Computed values

ScGe2SbSe5 in P3m1 was studied in rVV10, where its mh* (harmonic average over directions) equals 0.762 mₑ.
Within HSEsol, WPtSe4 in P2/m is found to have a computed electronic band gap of 0.00 eV.
GaInNAs in R3m (+2% biaxial strain in the (11-20) plane, other dimensions held) was studied in LDA, where its density of electronic states g(E) within roughly 0.2 eV on either side of the Fermi level equals 0.306 states/eV per atom, its strain energy equals 8.579 meV per atom and its ⟨σ∥⟩ (tension positive) equals 3.644 GPa.
NiCoFe in P3m1 (+3.6% shear strain between [0001] and [1-100]) was studied in PBE, where its density of electronic states g(E) within roughly 0.2 eV on either side of the Fermi level equals 1.216 states/eV per atom, its mean Fermi speed equals 2.449 10⁵ m/s, its spin polarization P close to the Fermi level equals -72.55 %, its largest local magnetic moment (spin contribution) equals 2.503 μB, its strain energy equals 0.957 meV per atom and its shear stress τ equals 0.676 GPa.
Within PET-OMat-S (machine-learned potential), Co2Ir in P3m1 (-2% biaxial strain in the (0001) plane) is found to have a strain energy of 14.36 meV per atom and a ⟨σ∥⟩ (tension positive) of -9.603 GPa.
Within r2SCAN+rVV10, AlB2-type Al2Th is found to have a cell volume per atom of 23.3 Å^3/atom. In the lab, it shows a volume of 23.13 Å³/atom (diffraction).
gallium monophosphide in R-3m was studied in PBE, where its cell volume per atom equals 21.4 Å^3/atom. When GaP (F-43m) is measured, the volume is 20.24 Å³/atom (diffraction).
rock-salt PbSe in Fm-3m (+0.5% biaxial strain in the (111) plane) was studied in GFN1-xTB (tight binding), where its strain energy equals 0.347 meV per atom and its ⟨σ∥⟩ (tension positive) equals 0.436 GPa.
Within HSE06, Al2Ga3Sb5 in R3m is found to have a computed direct gap Eg,dir of 1.117 eV. In experiments on Al0.4Ga0.6Sb (alloy, F-43m), the band gap is 1.16 eV (300 K, cast ingot, p-type 8.6e17 to 2.8e18 cm-3, optical).
Cd4TeS3 in P-43m (+1.6% uniaxial strain along [111]) was studied in LDA, where its lowest zone-center optical phonon frequency (negative if imaginary) equals 45.14 cm-1.
Within PET-OMat-S (machine-learned potential), NiMnC2O6 in R-3 is found to have a C44 of 43.67 GPa, a Poisson's ratio (Hill) of 0.292, a polycrystalline longitudinal elastic wave velocity vl of 6.822 km/s, a transverse acoustic velocity vT in polycrystalline form of 3.699 km/s and a θD from elastic constants of 569.7 K.
Within PBEsol, Al8Cu2Ni5Rh in Cmmm is found to have a cell volume per atom of 12.2 Å^3/atom.
Within PBE, Re2VLaSi in C2/m is found to have a magnetic moment per atom of 0.00 μ_B/atom.
Within PBE+U, Ag12RhGd in Fm-3c is found to have a ΔHf of 0.04 eV atom⁻¹.
An ultrathin sheet of Fe2PCl was studied in PBE, where its density of electronic states g(E) within roughly 0.2 eV on either side of the Fermi level equals 0.561 states/eV per atom, its spin polarization P close to the Fermi level equals -6.33 % and its largest local magnetic moment (spin contribution) equals 2.532 μB.
cobalt monoarsenide in Pnma (+1.5% biaxial strain in the (001) plane) was studied in PBE, where its magnetic moment per atom equals 0.09 μ_B/atom.
ZrMoS4 in Cmmm (at 3 GPa) was studied in PET-OMAD-S (machine-learned potential), where its cell volume per atom equals 19.6 Å^3/atom.
Within PBE+D3(BJ), HfS2 in P63mc is found to have a mh* (harmonic average over directions) of 0.743 mₑ.
hcp metallic silver (started as hcp) was studied in LDA, where its density of electronic states g(E) within roughly 0.2 eV on either side of the Fermi level equals 0.285 states/eV per atom, its mean Fermi speed equals 13.02 10⁵ m/s, its isotropic shear modulus μ (Hill approximation) equals 38.84 GPa, its VRH Young's modulus equals 106.2 GPa, its structural energy difference ΔE relative to the fcc phase equals 6.06 meV per atom and its Poisson's ratio (Hill) equals 0.366. In experiments on Ag (Fm-3m), the shear modulus is 28.6 GPa and the Young's modulus is 82.5 GPa (293 K, isotropic value from measured elastic constants). In experiments on Ag (fcc, Fm-3m), the Poisson's ratio is 0.37 (298 K).
Within PBEsol, Fe4Zr3Sb2 in P-62m (+1.5% uniaxial strain along [11-20]) is found to have a strain energy of 1.735 meV per atom and a stress along the uniaxial loading direction (positive for tension) of 2.320 GPa.
Within PBEsol, TiKOSe in Pmm2 (+1.5% biaxial strain in the (100) plane, other dimensions held) is found to have an average distance from each atom to its closest neighbor of 2.253 angstrom, a minimum first-shell distance around O of 1.917 angstrom and a longest O bond length in the first coordination shell of 1.917 angstrom.
Within PBEsol, antifluorite K2Se in Fm-3m (remark: without LO-TO splitting) is found to have a highest-frequency Γ mode without LO–TO splitting of 122 cm-1.
Within LDA, TiZrSr2O6 in P4mm is found to have a lowest zone-center optical phonon frequency (negative if imaginary) of -55.96 cm-1, a one-third of the trace of the high-frequency dielectric tensor of 5.179, an isotropically averaged refractive index n(λ → ∞) of 2.276 and an optical birefringence (extraordinary minus ordinary) of -0.066.
Within rigid-ion Morse (force field), SnZn2SiO6 in P2_1/c is found to have a bulk modulus of 197 GPa.
Within PET-OMat-S (machine-learned potential), AuCoAs2S2 in P2_1 (-3% biaxial strain in the (010) plane) is found to have a strain energy of 19.61 meV per atom and a ⟨σ∥⟩ (tension positive) of -6.256 GPa.
zinc-blende gallium mononitride was studied in PBEsol, where its one-third of the trace of the high-frequency dielectric tensor equals 5.937. In the lab, GaN (F-43m) shows an electronic permittivity of 5.35 (zinc blende, single crystal, 300 K).
Within PBE0@PBE, Cd3MgZn2O6 in P31m (-0.5% uniaxial strain along [11-20]) is found to have a computed electronic band gap of 2.47 eV.
TiSiC2 in P3m1 (+1% biaxial strain in the (0001) plane) was studied in PET-OMat-S (machine-learned potential), where its cell volume per atom equals 12.0 Å^3/atom.
CdPb3Se2Te2 in R3m was studied in PBE, where its effective mass of electrons equals 0.18 mₑ.
Ru2ScNaO6 in I-42m was studied in SevenNet-l3i5 (machine-learned potential), where its ΔHf equals -1.55 eV atom⁻¹.
beta-Ge3N4 in P63/m (+3.6% uniaxial strain along [1-100]) was studied in PBE, where its computed direct gap Eg,dir equals 1.942 eV.
Within MACE-MPA-0 (machine-learned potential), GaAl2As3 in P3m1 is found to have a lowest zone-center optical phonon frequency (negative if imaginary) of 62.02 cm-1.